First-principles data

| Compound | Symmetry | System | Functional | Remark | Result | observed |
|---|---|---|---|---|---|---|
| SrPb2SnTe3S | Pm | +2% strain applied along the [100] axis | PET-OMAD-S (machine-learned potential) | - | average volume per atom 32.3 Å³/atom | - |
| ordered Ge1.5Si1.5N4 | P-6 | - | GAM | - | theoretical energy gap 3.29 eV | - |
| 3C-AlN | - | pressurized to 9 GPa | PBEsol | - | effective mass of electrons 0.36 m₀ | - |
| SnGeSi2O8 | Pm | - | HSE06 | - | theoretical energy gap 4.33 eV | - |
| ScPtCuTl | F-43m | - | PBEsol | - | heat of formation -0.45 eV per atom | - |
| ScBiO2 | R-3m | in the LuBiO2 lattice | HSE06 | - | electronic DOS in a window of about ±0.2 eV centered on the Fermi energy 0.095 states/eV per atom | - |
| LiVPtCd | F-43m | - | r²SCAN+rVV10 | - | harmonic mean of the directional hole effective masses 0.254 m₀ | - |
| BaSrNb4O12 | P2/m | - | SevenNet-l3i5 (machine-learned potential) | - | heat of formation -2.75 eV per atom | - |
| Ge2S3Se | - | sheet | HSEsol | - | theoretical minimum direct band gap 1.007 eV | - |
| Zr2CoNiSi2 | C2/m | -1.5% strain applied along the [100] axis | HSE06 | - | electronic DOS in a window of about ±0.2 eV centered on the Fermi energy 0.355 states/eV per atom; E_strain 3.021 meV/atom; applied uniaxial stress (σ > 0 for tension) -4.547 GPa | - |
| TiVSn2S8 | P-3m1 | ε_biax = -3.6% in the (0001) plane, all other strains zero | r²SCAN+D3(BJ) | - | total magnetic moment per atom 0.08 μB per atom | - |
| Sc2O3 | Pbca | - | rigid-ion Morse (force field) | - | average volume per atom 11.6 Å³/atom | Sc2O3 (Ia-3): volume = 11.92 Å³/atom (diffraction) |
| Mg2AsBiO6 | R3 | - | HSEsol | - | theoretical energy gap 3.82 eV | - |
| RuNi7Ge4 | P-3m1 | - | SevenNet-0 (machine-learned potential) | without LO-TO splitting | maximum zone-center phonon frequency (no LO-TO splitting) 256 cm^-1 | - |
| hexagonal SrNiO3 | P63/mmc | +1.5% uniaxial strain along [1-100] | PBEsol | doubtful | effective mass of electrons 1.26 m₀ | - |
| C2H18CdN2O12S2 | P-1 | at 1.5 GPa | rVV10 | - | theoretical energy gap 4.56 eV | - |